DFT results

r²SCAN+rVV10, from the Fermi surface predicts that monoclinic Bi3PS2 [C2/c] has a mean plasma frequency of 4.99 eV.

optB86b-vdW predicts that AgCu2SbS4 [Pmn21] has an energy of formation of -0.19 eV/atom.

r²SCAN+rVV10 predicts that the orthorhombic CdSiN2 (2 1 0) surface [Pna2_1] has a surface energy of 2.05 J/m2.

HSE06 with spin-orbit coupling where it matters, averaged at 300 K, over all directions gives tetragonal InCuSiSe4 [I-4] a mean hole mass in HSE06 of 0.72 mₑ.

r²SCAN+rVV10, harmonic predicts that rhombohedral ZnHoAsO [R-3m] has a lowest optical phonon at Γ (negative if imaginary) by r2SCAN of 67 cm⁻¹, a highest phonon at Γ without the LO shift by r2SCAN of 481 cm⁻¹, a lowest phonon among the waves that double the cell (negative if imaginary) by r2SCAN of 32 cm⁻¹, a most imaginary phonon (negative, or 0 if there is none) by r2SCAN of 0 cm⁻¹, a top of the phonon spectrum by r2SCAN of 583 cm⁻¹ and a mean phonon frequency by r2SCAN of 210 cm⁻¹.

r²SCAN gives La3Sc2Ga3O12 garnet a density of 5.67 g/cm³, an energy above competing phases of -36 meV/atom and a cohesive energy of 6.35 eV/atom.

DD-RSH-CAM with spin-orbit coupling predicts that tetragonal diindium trisulfide [I4_1md] has a calculated excess of the least direct gap over the band gap by DD-RSH-CAM of 0.00 eV.

Boltzmann equation in r²SCAN predicts that tetragonal AlZn2CuS4 [I-42m] has a share of the lattice thermal conductivity that is tunnelling between modes at 300 K by the Boltzmann equation in r2SCAN of 1.31 %, a ratio of the lattice thermal conductivity in r2SCAN at 300 K in the best direction to that in the worst of 1.01, a lattice thermal conductivity in r2SCAN at 300 K in the worst direction of 12.13 W/(m K), a mean width of the phonons, as a share of their frequency, in r2SCAN at 300 K of 2.4 % and a mean lattice thermal conductivity at 300 K by the Boltzmann equation in r2SCAN of 12.18 W/(m K).

GGA-PBEsol predicts that phenacite-type trigermanium tetranitride has a shear modulus of 80 GPa and a Young's modulus of 209 GPa. Experiment gives Ge3N4 (Fd-3m) a shear modulus of 188 GPa (laser ultrasonics).

r²SCAN predicts that Ca3Tl4 [R-3] has a shear modulus of 16 GPa and a Young's modulus of 41 GPa.

r²SCAN gives the orthorhombic IrSr2O5 (0 0 1) surface [Pnma] a surface energy of 0.68 J/m2.

r²SCAN gives monoclinic HfCu2Tl2S4 [C2/m] a density of 7.37 g/cm³, an energy above competing phases of 5 meV/atom and a cohesive energy of 4.24 eV/atom.

an independent-particle absorption spectrum (r²SCAN, shifted to HSE06's gap) gives hexagonal lanthanum sesquioxide a calculated height of the onset of absorption above the band gap of 0.36 eV, a birefringence at 589 nm of 0.026 and a refractive index at 589 nm of 2.08. When it is measured, the refractive index is 2.03 (at 589 nm).

time-dependent r²SCAN gives monoclinic RuAg2F6 [C2/m] a main peak of electron energy loss by TDDFT of 29.7 eV.

AMSET without the carriers' screening of phonons (r²SCAN's bands fitted to HSE06's, with spin-orbit coupling) gives MgCd2O3 [Cmc21] a mobility of holes at 900 K by AMSET of 0.0 cm²/(V s), a peak power factor with holes at 900 K by AMSET of 3.1 μW/(cm K²), a Seebeck coefficient with 10¹⁹ holes per cm³ at 900 K by AMSET of 645 μV/K, a peak figure of merit with holes at 900 K for an assumed lattice of 0.27, a mobility of holes at 900 K by AMSET along the second-best axis of 0.0 cm²/(V s) and a rate at which polar phonons scatter holes in the pure crystal at 900 K of 777.5 per ps.

r²SCAN gives monoclinic Ga5Sc3O12 [Pm] a bulk modulus of 164 GPa.

r²SCAN+rVV10, for the best-conducting or the mean polarisation predicts that rhombohedral In4LaCa3 [R-3m] (remark: above a zero of ε1 at 1.35 eV that is too damped to count) has an energy of the lowest plasmon for the best-conducting or the mean polarisation of 10.65 eV.

HSE predicts that cubic stannic selenide [Pa-3] has a calculated band gap of 0.00 eV. Experiment gives SnSe2 (P-3m1) a band gap of 1.0 eV.

r²SCAN predicts that monoclinic AuCuSiO3 [Cc] (without spin polarization) has a calculated band gap of 1.32 eV.

r²SCAN predicts that chalcopyrite cadmium silicon diarsenide [I-42d] has a depth of absorption at 30.4 nm by TDDFT of 36.9 nm, a depth of absorption at 58.4 nm by TDDFT of 28.5 nm, a reflectance at 30.4 nm by TDDFT of 0.15 % and a reflectance at 58.4 nm by TDDFT of 3.4 %.

a fit to the RPA's screening (on r²SCAN's bands) predicts that Sb2AsS2 [C2/m] has an inverse range of the screening of 1.23 Å⁻¹.

r²SCAN predicts that the (2-1-16) surface of Sc8HfN6 [R-3] has a surface energy of 1.39 J/m2.

r²SCAN+rVV10 gives DyGaO3 [Pnma] a volume of 10.9 Å³/atom.

r²SCAN+rVV10 gives pyroxene-type GaBiO3 a lattice thermal conductivity in its best direction at 300 K by the Boltzmann equation in r2SCAN of 3.74 W/(m K).